We ran LDA on tetragonal Cu1 Ru1 Ti2 [#99] and found that its D(E) averaged from about 0.2 eV below to about 0.2 eV above E$_F$ is 0.957 states/eV per atom and its Fermi velocity averaged over the Fermi surface is 2.681 10⁵ m/s.
We ran r²SCAN on zinc-blende ZnS [F-43m] (+1.5% biaxial strain in the (001) plane) and found that its average volume per atom is 19.8 Å³ per atom. As measured, unstrained ZnS (F-43m) has a volume of 19.84 Å³/atom (diffraction).
We ran r²SCAN on half-Heusler ZrCoSb (in the unit cell of ZrCoBi) and found that its total magnetic moment per atom is 0.00 μB/atom.
When Nb2ZrC [P63/mmc] is calculated with r²SCAN, the formation energy per atom is -0.37 eV per atom.
We ran LDA on CaGa2 [R-3m] and found that its formation energy per atom is -0.24 eV per atom. In experiments on CaGa2 (P63/mmc), the formation enthalpy is -116 kJ/mol (give or take 0.05, at 298 K, by liquid-gallium solution calorimetry).
We ran GW (G0W0 from PBE) on Na2Te [Fm-3m] (at 6 GPa) and found that its calculated min. direct gap is 4.206 eV.
We ran PET-OMat-S (machine-learned potential) on LuNi2Ga2 [I4/mmm] (remark: without LO-TO splitting) and found that its top zone-centre optical mode is 260 1/cm.
When ScGaAl2N4 [P4mm] (+2% uniaxial strain along [001]) is calculated with PBEsol, the bulk modulus K is 217 GPa.